Computed values

LaYCo4Au4As4 (space group Pm) was studied in PBEsol, where its volume equals 16.7 Å³/atom.
Within PBEsol, O4 Ta1 V1 (space group P-4m2) (at 4.5 GPa) is found to have a volume of 9.6 Å³/atom.
Within PBE+D3(BJ), Mo1 S4 Ti1 (space group P2/m) (+3% biaxial strain in the (001) plane) is found to have a volume of 18.6 Å³/atom.
Within PBE, Cu1 F1 P1 Sn1 (space group P4/mmm) is found to have a volume of 17.9 Å³/atom.
Within PBEsol, La2 O4 Pt1 (space group I4/mmm) is found to have a volume of 14.8 Å³/atom.
rhombohedral Sb was studied in PBEsol, where its volume equals 29.9 Å³/atom. In experiments on it, the volume is 29.96 Å³/atom (4 K, diffraction).
Within PBE+U, Mn1 O9 P3 (space group Cc) is found to have a volume of 14.5 Å³/atom. In experiments on Mn1 O9 P3 (Pccn), the volume is 12.66 Å³/atom (diffraction).
Within r²SCAN+D3(BJ), Nb1 Re1 S2 Se2 (space group P-6m2) is found to have a volume of 19.9 Å³/atom.
Within PBE, F5 Li2 O1 Sb1 (space group P3_1) is found to have a volume of 11.6 Å³/atom.
CsCl-type RbI (space group Pm-3m) was studied in PBE, where its volume equals 45.1 Å³/atom. Measurements on RbI (Fm-3m) find a volume of 49.21 Å³/atom (diffraction).
Within PBE, rock-salt LuS (space group Fm-3m) is found to have a volume of 19.4 Å³/atom. Experiment gives LuS (Fm-3m) a volume of 19.21 Å³/atom (diffraction).
Fe1 Mn1 Ni6 (space group P4/mmm) (+3.6% biaxial strain in the (110) plane) was studied in PBEsol, where its volume equals 11.3 Å³/atom.
Cd7 Si1 (space group P4/mmm) (-0.5% uniaxial strain along [001]) was studied in PET-MAD-S 1.6 (machine-learned potential), where its volume equals 20.7 Å³/atom.
hcp Cd was studied in r²SCAN+SOC, where its volume equals 22.0 Å³/atom. In experiments on Cd (P63/mmc), the volume is 21.59 Å³/atom (diffraction).
Ge4 Ni1 Pd1 Pt2 (space group Pm) (at 1.5 GPa) was studied in PET-OMat-S (machine-learned potential), where its volume equals 15.9 Å³/atom.
Nd1 O4 Ta1 (space group P2/c) (+1% biaxial strain in the (010) plane) was studied in PBEsol, where its volume equals 13.1 Å³/atom. In the lab, unstrained Nd1 O4 Ta1 (C2/c) shows a volume of 13.06 Å³/atom (diffraction).